Calculations on RuC4O4 [Ibam] with r2SCAN+rVV10+SOC yield an average volume per atom of 15.0 Å3/atom. In the lab, RuC4O4 (P21/c) shows a volume of 16.04 Å³/atom (diffraction).
With mBEEF, we obtain for tetragonal AgLa₂Y [I-4m2] an average volume per atom of 29.7 Å3/atom.
Calculations on HfNbC2 [R-3m] (+2% biaxial strain in the (11-20) plane) with r2SCAN meta-GGA yield an average electron speed at the Fermi level of 6.426 10⁵ m/s, a ħω_p (directional average) of 5.787 eV, a bulk resistivity × MFP, directional mean of 10.35 10⁻¹⁶ Ω m², an E_strained − E_unstrained of 17.32 meV/atom and an average in-plane stress (tensile positive) of 11.46 GPa.
Calculations on orthorhombic TaAl₂ [Cmmm] with DFT (PBEsol) yield a wavenumber of the lowest-lying optical phonon at the Brillouin zone centre (negative if imaginary) of 117.8 cm^-1.